Co2Cu3Ti3 (P-62m, no. 189) / DFT-PBEsol / energy of formation -0.2 eV/atom
NbSe4Ti (P2/m, no. 10), +2% biaxial strain in the (001) plane / r2SCAN+rVV10 / volume 23 Å³/atom
Ba2Er2O5 (C2/m) / r2SCANh / largest spin moment on one atom 2.961 μB
NiW2 (Cmmm, no. 65) / DFT-PBEsol (remark: without LO-TO splitting) / top optical phonon 224 cm-1
CdInLiSe3 (Cm, no. 8), +2.4% biaxial strain in the (001) plane, other dimensions held / DFT-PBEsol (remark: without LO-TO splitting) / top optical phonon 343 cm-1
Au4HfMn (P4/mmm, no. 123), at 8 GPa / MACE-MPA-0 (machine-learned potential) / volume 17 Å³/atom
GeWZr (P-62m, no. 189) / DFT (r2SCAN) / volume 17 Å³/atom
SnTe5Zn4 (Imm2, no. 44) / r2SCAN+SOC (remark: doubtful: it includes the strain energy of another functional's geometry) / energy of formation -0.4 eV/atom
γ-InSe (R3m), -3% biaxial strain in the (0001) plane / BEEF-vdW / energy relative to the unstrained cell 13.14 meV/atom / mean in-plane stress, positive in tension -2.222 GPa
HfTe (I41md) / MACE-MPA-0 (machine-learned potential) / lowest optical phonon at the zone centre (negative if imaginary) 85.14 cm⁻¹
Mo2RhCo (Pmmm), +3.6% uniaxial strain along [001] / DFT (r2SCAN) / lowest optical phonon at the zone centre (negative if imaginary) 140.6 cm⁻¹
B2O6SnTi (R-3, no. 148), -0.8% biaxial strain in the (11-20) plane / r2SCAN+rVV10 / energy relative to the unstrained cell 1.050 meV/atom / mean in-plane stress, positive in tension -1.934 GPa
FeSi2 (P4/mmm, no. 123), +1% uniaxial strain along [001] / LAK / volume 12 Å³/atom; vs experimental value: unstrained FeSi2 (P4/mmm): volume = 12.47 Å³/atom (diffraction)
3R-NbSe2 (R3m) / r2SCAN+D3(BJ) / lattice constant a 3.459 Å / lattice constant c 19.15 Å / density 6.298 g/cm³ / mean distance to the nearest neighbour 2.597 Å / shortest distance from Nb to its first shell of neighbours 2.595 Å / longest distance from Nb to its first shell of neighbours 2.600 Å; vs experimental value: a = 3.459 Å (3R); NbSe2 (4H): density = 6.46 g/cm³
CdNa2O4Ti (I-4, no. 82) / DFT-PBEsol / energy of formation -2.1 eV/atom
Sn4GeS5 (R-3m) / DFT (r2SCAN) / computed band gap 0.0 eV
InGaAl2Sb4 (C2/m) / DFT-PBEsol / density 6.220 g/cm³ / mean distance to the nearest neighbour 2.861 Å / lattice constant a 13.90 Å / lattice constant b 4.053 Å / lattice constant c 6.965 Å / β of the conventional cell 99.27 °
Bi4GeHg2Pb (I-4, no. 82) / r2SCAN+SOC / volume 38 Å³/atom
In2BiSbS2 (Cm), -2% uniaxial strain along [010] / HSE06+D3(BJ) / lowest optical phonon at the zone centre (negative if imaginary) 46.41 cm⁻¹
MgP2Pb (I-42d, no. 122) / GAM / volume 27 Å³/atom
AlIrRhTa (Pmmm, no. 47) / hybrid DFT (HSE06) / density of states within about 0.2 eV of the Fermi level 0.442 states/eV per atom / mean Fermi velocity 5.294 10⁵ m/s
TaPt3 (Pm-3m) / rev-vdW-DF2 / bulk modulus 275 GPa
OsP4 (C2221, no. 20) / LAK / volume 16 Å³/atom
BaSnSr (F-43m, no. 216) / DFT (r2SCAN) / bulk modulus 24 GPa
Br4CdI2InTl (C2, no. 5) / DFT-PBEsol / volume 36 Å³/atom
ordered Sc0.25Ga0.5Al0.25N (Pmm2, no. 25) / DFT (r2SCAN) / static permittivity 10
AsAu2BiCa2 (P3m1, no. 156) / hybrid DFT (HSE06) / bulk modulus 47 GPa
Cl5Fr2OW (I4mm, no. 107) / DFT (r2SCAN) (remark: doubtful: the average over energy may be far from the value at the Fermi level itself, and can even change the other way) / density of states within about 0.2 eV of the Fermi level 0.516 states/eV per atom
β-BrHfN (R-3m, no. 166) / CHGNet 0.3.0+D3(BJ) (machine-learned potential) / volume 18 Å³/atom; vs experimental value: BrHfN (Pmmn): volume = 21.12 Å³/atom (diffraction)
Ag3Pt (P4/mmm, no. 123) / DFT-PBEsol (remark: without LO-TO splitting) / top optical phonon 186 cm-1
AgBr5ISr (P1, no. 1) / SOGGA / volume 36 Å³/atom
Ga2InP3 (Imm2, no. 44) / DFT-PBEsol / transverse speed of sound in a polycrystal 3.176 km/s / elastic Debye temperature 376.7 K